First-principles data

Calculations on Ba2ScRuO6 in No. 139 with DFT (r2SCAN) yield a formation energy of -2.76 eV/atom. Calculations on RbCrI3 in P63/mmc with DFT (PBE) yield a formation energy of -0.76 eV/atom. Calculations on MgMoO3(SeO3) in No. 4 with r²SCAN+U yield a formation energy of -1.81 eV/atom. In the lab, TiH2 (Fm-3m) shows a formation enthalpy of -130.3 kJ/mol, or -0.4502 eV/atom (reaction calorimetry with H2 gas at 323 K). With DFT (r2SCAN), we obtain for fluorite-type TiH2 a formation energy of -0.54 eV/atom.